Computed values

Ni2CuAl [I-4m2]
functional: DFT (PBEsol)
remark: without LO-TO splitting
top zone-centre optical mode: 332 cm^-1

CaLaAuZn [F-43m]
functional: vdW-DF-cx
lowest optical phonon frequency at Γ (imaginary shown as negative): 66.80 cm^-1

NiAs-type MgSe [P63/mmc], -1.5% biaxial strain in the (0001) plane
functional: PET-OMAD-S+D3(BJ) (machine-learned potential)
mean atomic volume: 19 A^3/atom

CrSe2 [Cmcm]
functional: rVV10
mean atomic volume: 20 A^3/atom

BeO [P42/mnm], +2% uniaxial strain along [110], other dimensions held
functional: hybrid DFT (HSE06)
mean nearest-neighbor separation: 1.620 Å
distance from beryllium to the closest atom in its first coordination shell: 1.615 Å
longest Be bond length in the first coordination shell: 1.678 Å

SnGe [P3m1], at 4.5 GPa
functional: PET-OMat-S (machine-learned potential)
mean atomic volume: 28 A^3/atom

Rb2TeO3 [P321]
functional: DFT (r2SCAN)
remark: without LO-TO splitting
top zone-centre optical mode: 769 cm^-1

Cu2CdSiS4 [I-42m]
functional: AK13
directionally averaged hole effective mass (harmonic mean): 0.913 m_0

NaAgSeTe2 [C2/c]
functional: PET-OMat-S (machine-learned potential)
highest Γ-point phonon frequency of the simulation cell: 178.1 cm^-1

VReP2 [P-3m1]
functional: SevenNet-l3i5 (machine-learned potential)
highest Γ-point phonon frequency of the simulation cell: 442.9 cm^-1

RbKPdBr4 [Pmmm], at 3 GPa
functional: hybrid DFT (HSE06)
longest K bond length in the first coordination shell: 3.260 Å
change in cell volume: -16.53 %

HfSnSe2Te2 [C2/m]
functional: r²SCAN+D3(BJ)
remark: doubtful: it relaxed to a cell whose proportions differ from the given one's by over 8%
lowest optical phonon frequency at Γ (imaginary shown as negative): 32.29 cm^-1

Pt6CdAg3 [Pm], +2.25% biaxial strain in the (010) plane
functional: hybrid DFT (HSE06)
mean atomic volume: 16 A^3/atom

Ca2Si3O8 [C2/m]
functional: hybrid DFT (HSE06)
calculated band-gap energy: 6.3 eV

Mg3Zn2Sn [P4/mmm]
functional: BLYP
remark: doubtful
electronic density of states near the Fermi level (within about 0.4 eV): 0.350 states/eV per atom

LaEr2Tl [P4/mmm]
functional: MACE-MPA-0 (machine-learned potential)
E_form: -0.2 eV atom⁻¹

PH4Br [P4/nmm]
functional: DFT (LDA)
mean atomic volume: 11 A^3/atom

HfZn3 [P6_3/mmc]
functional: DFT (PBEsol)
mean atomic volume: 15 A^3/atom

Si [C2/m]
functional: mBJ
calculated Eg (direct): 1.141 eV
experimental value: Si (Fd-3m): smallest direct gap = 3.48 eV

MgAgBi [P4/nmm]
functional: hybrid DFT (HSE06)
calculated band-gap energy: 0.0 eV

Cs2TeBr3Cl3 [Cm]
functional: DFT (PBEsol)
remark: doubtful: it relaxed to a cell whose proportions differ from the given one's by over 8%; without LO-TO splitting
top zone-centre optical mode: 254 cm^-1

BaZn3O4 [Cmmm]
functional: DFT (PBEsol)
remark: doubtful: the gap is so narrow that the bands may be inverted
average electron effective mass: 0.32 m_0

Al5N3P2 [R3m]
functional: DFT (PBEsol)
calculated band-gap energy: 0.0 eV

ZnReO3 [R-3]
functional: GAM
mean atomic volume: 11 A^3/atom

ZrTaRu2 [P4/mmm]
functional: DFT (r2SCAN)
remark: without LO-TO splitting
top zone-centre optical mode: 214 cm^-1

β-Ga2O3 [C2/m], -2% uniaxial strain along [010]
functional: WC
mean atomic volume: 11 A^3/atom
experimental value: unstrained Ga2O3 (C2/m): volume = 10.44 Å³/atom (273 K, diffraction)

WMoN [P4/nmm]
functional: DFT (r2SCAN)
mean atomic volume: 12 A^3/atom

InGaAsSb [P-4m2]
functional: DFT (r2SCAN)
remark: without LO-TO splitting
top zone-centre optical mode: 238 cm^-1

B2 PdIn, -2% biaxial strain in the (111) plane
functional: DFT (LDA)
mean atomic volume: 17 A^3/atom

In3Ga2As4Sb [R3m], at 4.5 GPa
functional: DFT (r2SCAN)
change in cell volume: -6.558 %

MgTaZn2 [Fm-3m]
functional: MACE-MPA-0 (machine-learned potential)
mean atomic volume: 16 A^3/atom

Lu3GaO6 [Cmc2_1], at 12 GPa
functional: DFT (PBEsol)
static dielectric constant: 12